Simulation summary

## thallium telluride (TlTe) (No. 140)
HSE06 results
computed least direct gap: 0.78 eV

## lithium manganese selenide (Li2MnSe2) (No. 51)
r2SCAN+rVV10 results
computed least direct gap: 2.34 eV

## silver mercury indium selenide (AgHg2InSe4) (No. 82)
HSE06 results
computed least direct gap: 0.36 eV

## BaS2O7 (P1)
HSE06 results
computed least direct gap: 7.30 eV
density: 2.71 g/cm³
energy above competing phases: -15 meV/atom

## lanthanum chromium oxide (La2Cr3O12) (No. 21)
r2SCAN results
computed least direct gap: 2.66 eV

## K2TiSi3O9 (P63/m)
r2SCANh results
computed least direct gap: 4.85 eV
density: 2.99 g/cm³
energy above competing phases: -19 meV/atom

## (H3O)Cl3·H2O (No. 8)
r2SCAN results
computed least direct gap: 3.40 eV

## actinium gallium oxide (AcGaO3) (No. 167)
HSE06 results
computed least direct gap: 5.03 eV
density: 9.35 g/cm³

## cesium potassium bromide (CsK4Br5) (No. 71)
r2SCAN results
computed least direct gap: 4.94 eV

## silver indium telluride (AgInTe2) (No. 122)
HSE06 results
computed least direct gap: 0.95 eV
lab value: smallest direct gap 1.12 eV (300 K, absorption)

## platinum tin telluride (PtSnTe) (No. 29)
HSE06 results
computed least direct gap: 0.37 eV

## CsAgSe (I4/mmm)
HSE06 results
computed least direct gap: 2.50 eV
density: 3.82 g/cm³
energy above competing phases: -35 meV/atom

## barium hafnium nitride (BaHfN2) (No. 129)
HSE06 results
computed least direct gap: 2.32 eV
lab value: smallest direct gap 2.18 eV (298 K, diffuse reflectance)

## sodium niobium nitride (NaNbN2) (No. 166)
HSE06 results
computed least direct gap: 2.22 eV

## hafnium zirconium oxide (HfZr2O6) (No. 141)
HSE06 results
computed least direct gap: 5.66 eV

## BeP2O6 (No. 122)
HSE06 results
computed least direct gap: 8.28 eV

## Li2AgAs (P63mc)
r2SCAN results
computed least direct gap: 0.26 eV

## Rb2AgNbSe4 (Fddd)
HSE06 results
computed least direct gap: 2.65 eV

## Hf4TaNb3O18 (P1)
HSE06 results
computed least direct gap: 4.19 eV

## ErZnAsO (No. 129)
HSE06 results
remark: 4f levels left out
computed least direct gap: 1.77 eV

## B7O9F3 (No. 1), NSP calculation
r2SCAN+rVV10 results
computed least direct gap: 7.47 eV

## TiReF8 (Cmmm)
HSE06 results
computed least direct gap: 2.07 eV
density: 4.84 g/cm³

## rubidium zinc arsenide (RbZn4As3) (No. 194)
HSE06 results
computed least direct gap: 0.68 eV
lab value: RbZn4As3 (P4/mmm): band gap 0.58 eV (polycrystal, Arrhenius fit of intrinsic resistivity above 595 K)

## Li4Fe5(PO4)6 (No. 2)
r2SCAN+U results
computed least direct gap: 1.79 eV